Q: What does CHGNet 0.3.0 (machine-learned potential) give for Ba2Sc2O5 [P4/mmm] (at 9 GPa)?
A: The atomic volume is 15.1 Å^3/atom.

Q: What does r2SCAN give for BeCdO2 [I-42d] (under an applied pressure of 1.5 GPa)?
A: The atomic volume is 10.3 Å^3/atom.

Q: What does rev-vdW-DF2 give for MgPb4Se5 [R3m] (remark: doubtful: the cell isn't fully relaxed)?
A: The atomic volume is 36.7 Å^3/atom.

Q: What does r2SCAN give for Y2AsO2 [I4/mmm]?
A: The atomic volume is 18.2 Å^3/atom.

Task: estimate the PBEsol result for K2BaSnI6 [R3].
Answer: atomic volume 47.1 Å^3/atom

Task: estimate the MACE-MPA-0+D3(BJ) (machine-learned potential) result for stannite-type CZGeS (ε_[001] = +2.4%, uniaxial).
Answer: atomic volume 18.5 Å^3/atom

Task: estimate the optB88-vdW result for calcium wolframate [I41/a].
Answer: atomic volume 13.2 Å^3/atom
Experimentally, it has a volume of 13.03 Å³/atom (diffraction).

Q: What does HSE06 give for AgNaSn2F6 [R3]?
A: The atomic volume is 16.3 Å^3/atom.

Q: What does SCAN give for IrRu [R-3m]?
A: The atomic volume is 13.4 Å^3/atom.

Task: estimate the MS-PBEl result for Mg5NbO6 [C2/m].
Answer: atomic volume 10.0 Å^3/atom

Task: estimate the rVV10 result for NbOFBr2 [C2].
Answer: atomic volume 23.2 Å^3/atom

Q: What does optPBE-vdW give for BaAuAgSnGe [C2]?
A: The atomic volume is 25.8 Å^3/atom.

Q: What does PET-OMat-S (machine-learned potential) give for Cu5Ge [C2/m]?
A: The atomic volume is 12.5 Å^3/atom.

Q: What does HSE06 give for AgAlSiSe4 [I-4]?
A: The atomic volume is 24.9 Å^3/atom.

Q: What does r2SCAN give for β-Sn [I41/amd] (+1% uniaxial strain along [100])?
A: The atomic volume is 27.7 Å^3/atom.
Measurements on unstrained Sn (I41/amd) find a volume of 27.06 Å³/atom (298 K, diffraction).

Task: estimate the HSE06 result for Ga2AlN2Sb [Cm].
Answer: atomic volume 15.2 Å^3/atom

Q: What does PET-OMAD-S (machine-learned potential) give for Li2CsI3 [P-4m2] (at 4 GPa)?
A: The atomic volume is 30.2 Å^3/atom.

Q: What does r2SCAN give for platinum monoboride [I4/mmm]?
A: The atomic volume is 13.7 Å^3/atom.
In experiments on PtB (P63/mmc), the volume is 9.91 Å³/atom (diffraction).

Task: estimate the PET-OMat-S (machine-learned potential) result for calcium monoaluminate [P21/m].
Answer: atomic volume 10.7 Å^3/atom
In the lab, CaAl2O4 (P21/c) shows a volume of 12.73 Å³/atom (diffraction).

Q: What does HSE06 give for W2Ni [I4/mcm]?
A: The atomic volume is 13.9 Å^3/atom.

Task: estimate the r2SCAN result for HfTiSi2S8 [I-4m2].
Answer: atomic volume 20.1 Å^3/atom

Q: What does HSE06 give for AgHgAlTe3 [Cm]?
A: The atomic volume is 32.3 Å^3/atom.

Task: estimate the SevenNet-0 (machine-learned potential) result for Ga4AsBi3 [P-43m].
Answer: atomic volume 30.7 Å^3/atom

Q: What does PET-OMat-S (machine-learned potential) give for Ti2WRu [Fm-3m]?
A: The atomic volume is 15.3 Å^3/atom.